Calculated properties

Within DFT-HSE06, YBaCuFeO$_5$ (P4mm) (remark: not the ground state) is found to have a magnetization M of 0.67 μB per atom.
Within PBEsol+SOC, MgVI4 (R-3m) is found to have a magnetization M of 0.50 μB per atom.
VGaF$_6$ (R$\bar{3}$) ((0001)-plane biaxial strain: +2.25%) was studied in DFT-PBEsol, where its magnetization M equals 0.25 μB per atom.
L10 FePt (P4/mmm) (under 6 GPa pressure) was studied in r2SCAN+SOC, where its magnetization M equals 1.76 μB per atom. When FePt (P4/mmm) at ambient pressure is measured, the net moment is 1.7 μB/atom.
MnGa (P2$_1$3) was studied in MS1, where its magnetization M equals 1.58 μB per atom.
Within DFT-HSE06, FeIr$_3$ (Fmmm) is found to have a magnetization M of 0.97 μB per atom.
Within DFT-PBEsol, BaMnWO$_6$ (P312) is found to have a magnetization M of 0.33 μB per atom.
Within DFT-r2SCAN, BaIrPdO$_6$ (P312) ((0001) in-plane biaxial strain of -2.4%, no out-of-plane cell relaxation) is found to have a magnetization M of 0.33 μB per atom.